Task: estimate the rev-vdW-DF2 result for KSbI4 (C2/m).
Answer: calculated band gap 1.47 eV

Task: estimate the HSE06 result for Cd4ZnO5 (R3m) (at 2 GPa).
Answer: calculated band gap 1.06 eV
Measurements on Cd0.8Zn0.2O (alloy, Fm-3m) find an optical gap of 2.52 eV (film, Optical gap).